Simulation summary

We ran DFT (PBEsol) on orthorhombic NiSe2 and found that its atomic volume is 17.2 A^3/atom. As measured, NiSe2 (Pa-3) has a volume of 17.67 Å³/atom (diffraction).